First-principles data

## ordered WSe₀.₅Te₁.₅ (P3m1)
PBE+D3(BJ) results
E_form: -0.17 eV per atom

## VP (Fm-3m)
r²SCAN results
remark: doubtful
E_form: -0.53 eV per atom
experiment: VP (P63/mmc): formation enthalpy -255.2 kJ/mol (298 K)

## CrPb (P63/mmc)
WC results
remark: not the ground state
average DOS within approximately ±0.2 eV of the Fermi level: 0.805 states/eV per atom
average vF: 4.360 10⁵ m/s
spin polarization around the Fermi energy: -11.79 %
maximum local spin moment: 3.395 Bohr magnetons

## Fe₄RuPd (Cmme), biaxially strained by +1.2% in the (001) plane
GGA-PBE results
unit-cell edge length a: 2.946 angstrom
lattice constant b: 4.345 angstrom
lattice parameter c: 24.70 angstrom
density: 9.050 g/cm^3
mean nearest-neighbour distance: 2.476 angstrom
distance from palladium to the closest atom in its first coordination shell: 2.619 angstrom

## La₂PN (P4/mmm)
GGA-PBE results
E_form: -1.19 eV per atom

## SnIn₂NiO₆ (P-6m2)
PET-OMat-S (machine-learned potential) results
K0: 150 GPa

## Ti₂MoHfO₈ (Pmmm)
vdW-DF-cx results
remark: doubtful: it includes the strain energy of another functional's geometry
E_form: -3.02 eV per atom

## Ni₆ScAsP₃ (P-6m2), -1.2% uniaxial deformation along [0001]
PET-OMAD-S (machine-learned potential) results
energy relative to the unstrained structure: 0.956 meV per atom
uniaxial stress (+ tensile, − compressive): -2.280 GPa

## MnCdSe₂ (Pm), biaxially strained by +3% in the (100) plane
DFT-LDA results
remark: doubtful
directional harmonic mean hole mass ⟨1/mh*⟩⁻¹: 0.347 m_0

## CaZrAg2Pb2 (P-62m), at 4 GPa
GGA-PBE results
V/N: 23.0 Å³/atom

## Ge₂P₂Te, two-dimensional (2D) nanosheet
GGA-PBEsol results
remark: without LO-TO splitting
highest Γ-point phonon frequency: 372 cm⁻¹

## cubic AlP, biaxially strained by +1.6% in the (001) plane
GW (G₀W₀@PBE) results
calculated direct band gap: 3.748 eV
experiment: unstrained AlP (zincblende, F-43m): smallest direct gap 3.62 eV (300 K, excitonic gap, photoluminescence)

## FeMnP₂Se₆, two-dimensional (2D) nanosheet
r²SCAN results
remark: doubtful
electron work function: 5.10 eV

## Al₄PN₃ (P-43m)
r2SCAN+D3(BJ) results
lowest optical-branch frequency at the BZ center (negative for an imaginary mode): 252.9 cm⁻¹

## SnBi₂FeO₆ (R3)
SevenNet-0 (machine-learned potential) results
remark: without LO-TO splitting
highest Γ-point phonon frequency: 597 cm⁻¹

## Al₂Pd₃Ni₃ (R3m), pressurized to 20 GPa
SevenNet-0 (machine-learned potential) results
V/N: 12.1 Å³/atom

## greenockite (CdS)
r2SCAN+D3(BJ) results
relative energy vs. the sphalerite-type polymorph: -2.37 meV per atom

## baddeleyite-type NbNO (P21/c), +3% uniaxial strain along [001]
GGA-PBE results
unit-cell edge length a: 4.970 angstrom
lattice constant b: 5.010 angstrom
lattice parameter c: 5.368 angstrom
density: 6.199 g/cm^3
mean nearest-neighbour distance: 2.005 angstrom
distance from niobium to the closest atom in its first coordination shell: 1.986 angstrom
experiment: NbNO (P21/c): a = 4.97, b = 5.033, c = 5.193 Å (298 K, X-ray diffraction, on the paper's own axes)

## BiIn (P4/nmm)
r²SCAN results
average DOS within approximately ±0.2 eV of the Fermi level: 0.222 states/eV per atom
average vF: 6.183 10⁵ m/s

## MoCo2Al (P4/mmm), on the lattice of TiCo2Al
PW91 results
magnetic moment per atom: 0.70 μ_B/atom

## VPb₂ScO₆ (P4/mmm)
r²SCAN results
remark: doubtful
average DOS within approximately ±0.2 eV of the Fermi level: 0.040 states/eV per atom

## ordered Ta₁.₅Nb₁.₅Si₂ (Amm2), biaxially strained by +0.8% in the (001) plane
PET-OMat-S (machine-learned potential) results
energy relative to the unstrained structure: 2.093 meV per atom
average in-plane stress (tensile positive): 2.598 GPa

## NiAg₂Ir (Pmm2), pressurized to 12 GPa
GGA-PBE results
average DOS within approximately ±0.2 eV of the Fermi level: 0.889 states/eV per atom

## NbTi₂ZrSi₈ (Pm)
GGA-PBE results
V/N: 15.1 Å³/atom

## ordered In₀.₇₅Al₀.₂₅As (Pmm2)
SevenNet-l3i5 (machine-learned potential) results
E_form: -0.30 eV per atom

## ordered Mg₀.₅Zn₀.₅O (P3m1), pressurized to 4 GPa
GGA-PBEsol results
lowest optical-branch frequency at the BZ center (negative for an imaginary mode): 130.2 cm⁻¹
mean clamped-ion dielectric constant: 3.761

## ZnMnSeTe (P3m1)
WC results
remark: not the ground state
magnetic moment per atom: 1.21 μ_B/atom

## PbGeSi (Imma)
RPBE results
V/N: 30.0 Å³/atom

## ordered W₀.₅Mo₀.₅Si₂ (Cmme), biaxially strained by -1% in the (010) plane
GGA-PBEsol results
average DOS within approximately ±0.4 eV of the Fermi level: 0.122 states/eV per atom
energy relative to the unstrained structure: 4.403 meV per atom
average in-plane stress (tensile positive): -5.302 GPa

## ReCa₃H₇ (P6₃/mmc)
GGA-PBEsol results
unit-cell edge length a: 5.150 angstrom
lattice parameter c: 12.08 angstrom
density: 3.752 g/cm^3
mean nearest-neighbour distance: 1.964 angstrom

## NiIrPt₂Si₄ (Pm)
r²SCAN results
remark: doubtful: it includes the strain energy of another functional's geometry
E_form: -0.68 eV per atom

## Sc3InN4 (P21/m)
GGA-PBEsol results
E_form: -1.51 eV per atom